Calculated properties

compound  space group  system  observed  theory  remark  result
NaLiSr6Ir2O12  R32  -  -  GGA-PBEsol  -  theoretical density 6.299 g cm⁻³; mean distance to the closest neighbouring atom 2.147 Å; a 9.565 Å; lattice parameter c 11.30 Å; average distance d_avg from Li to the 6 nearest atoms 2.265 Å; average distance d_avg from Na to the 6 nearest atoms 2.346 Å
Ca4Zr4S7O5  P1  -  -  SevenNet-l3i5 (machine-learned potential)  -  bulk modulus 61 GPa
AuMn  Pm-3m  v_Au^{0} defect, 32-atom cell, Au-rich  -  SevenNet-l3i5 (machine-learned potential)  -  formation enthalpy 0.89 eV
Heusler Co2FeSi  -  (110)-oriented surface, 4.0 Å film  -  DFT-LDA  doubtful: it includes the strain energy of another functional's geometry  surface energy 2.88 J/m^2
CdHgTe2  P3m1  (11-20) surface, 4.6 Å film  -  optB86b-vdW  -  EA 3.60 eV
Hf2TiC3  P2/m  -  -  GGA-PBE  -  near-Fermi-level density of states (DOS, window half-width ≈ 0.4 eV) 0.152 states/eV per atom
ReTe2  Pa-3  (110)-oriented surface, 6.9 Å film  -  GGA-PBE  -  electron work function 4.53 eV
Rb2MnTe2  C2/c  neutral Rb vacancy, 30-atom cell  -  GGA-PBEsol  -  mean radial displacement of the defect's first coordination shell (positive outward) 0.034 Å; maximum atomic displacement in the host lattice 0.205 Å
SnCSi6  R3m  (11-20)-oriented surface, 3.7 Å film  -  DFT-LDA  -  EA 4.63 eV
SnGe5  P3m1  Ga substituting for Sn, 1 in 4  -  LAK  -  near-Fermi-level density of states (DOS, window half-width ≈ 0.4 eV) 0.108 states/eV per atom
AlOCl  Pmmn  sheet, 2 layers  -  DFT-LDA  -  ionization potential (IP) 7.89 eV
defect chalcopyrite ZnAl2Se4  -  v_Al^{0} defect (site 1 of 2), 35-atom cell, from the pure elements  -  GGA-PBEsol  doubtful: it includes the strain energy of another functional's geometry  formation enthalpy 4.14 eV
KZn4As3  P4/mmm  Zn_As^{0} defect (8-fold site), 32-atom cell, from the pure elements  -  GGA-PBEsol  -  formation enthalpy 0.79 eV
ZrMoSe4  P-6m2  neutral O interstitial, 24-atom cell  -  GGA-PBE  -  near-Fermi-level density of states (DOS, window half-width ≈ 0.4 eV) 0.157 states/eV per atom
FeCo  R-3m  -  FeCo (Pm-3m): volume = 11.66 Å³/atom (diffraction)  GGA-PBEsol  -  volume per atom 10.9 Å3/atom
MgNi4S8  R-3m  -  -  GGA-PBE  -  a 6.745 Å; lattice parameter c 17.99 Å
rutile-type SiO2  -  -  volume = 7.75 Å³/atom (diffraction)  SevenNet-0 (machine-learned potential)  -  volume per atom 8.0 Å3/atom
RuNiAl2  P4/mmm  (110)-oriented surface, 8.4 Å film  -  GGA-PBE  -  electron work function 4.80 eV
sillimanite (Al2SiO5)  Pnma  v_Al^{0} defect (4-fold site), 32-atom cell, from the pure elements  -  r²SCAN  -  formation enthalpy 13.26 eV
high-temperature BaGeO3  -  (001)-oriented surface, 12.8 Å film  -  r²SCAN  -  ionization potential (IP) 5.42 eV
Mo3AlC2  P63/mmc  Pb substituting for Al, 25% Pb  -  DFT-LDA  -  near-Fermi-level density of states (DOS, window half-width ≈ 0.4 eV) 0.695 states/eV per atom
Zn2Ni2TiSiO8  Imm2  -  -  CHGNet 0.3.0 (machine-learned potential)  -  GH 46.67 GPa; Hill Young's modulus EH 126.5 GPa; maximum phonon frequency at Γ (simulation cell) 716.5 cm^-1; Ni4TiSiO8–Zn4TiSiO8 mixing energy (F-43m endmembers as reference) -10.12 meV per atom; Hill-averaged Poisson ratio 0.356; longitudinal sound speed in the polycrystalline material 6.364 km/s
NaLiTaNbO6  R3  -  -  RPBE  -  enthalpy of formation -2.48 eV atom⁻¹
Ta2AsP  Imm2  (010)-oriented surface, 5.1 Å film  -  r²SCAN  doubtful: it includes the strain energy of another functional's geometry  surface energy 2.78 J/m^2
Nb2AsN  Pc  -  -  PET-MAD-S 1.6 (machine-learned potential)  -  GH 83.77 GPa; Hill Young's modulus EH 209.7 GPa; maximum phonon frequency at Γ (simulation cell) 657.8 cm^-1; NbN–NbAs mixing energy (I41md endmembers as reference) 422.3 meV per atom; Hill-averaged Poisson ratio 0.251; longitudinal sound speed in the polycrystalline material 5.825 km/s
Hf2TiCN2  P-3m1  (10-10)-oriented surface, 11.0 Å film  -  MS2  doubtful: it includes the strain energy of another functional's geometry  surface energy 2.99 J/m^2
Al4P3As  Cm  (010)-oriented surface, 3.9 Å film  -  GGA-PBEsol  -  ionization potential (IP) 5.94 eV
MnP-type ZrTe  -  -  -  GGA-PBE  doubtful: it includes the strain energy of another functional's geometry  enthalpy of formation -0.89 eV atom⁻¹
HfTiSi4  F222  W_Hf defect, 1 in 6  -  GGA-PBE  -  substitution energy 0.45 eV
TiMoSi2  Pmn2_1  -  -  SevenNet-l3i5 (machine-learned potential)  -  lowest zone-center optical phonon frequency (negative if imaginary) 102.9 cm^-1
WMoS2Se2  Pm  v_S^{0} defect (site 2 of 4), 24-atom cell  WMoS2Se2 (alloy, P63/mmc): optical gap = 1.74 eV (nanostructure, UV-Vis absorbance)  r²SCAN+D3(BJ)  -  computed largest gap near EF 0.544 eV; computed energy separation between the highest filled and lowest empty states 0.544 eV
alpha-Zr  P6_3/mmc  (10-10)-oriented surface, 5.5 Å film  Zr (P63/mmc): work function = 4.05 eV (thermionic)  r²SCAN  -  electron work function 4.40 eV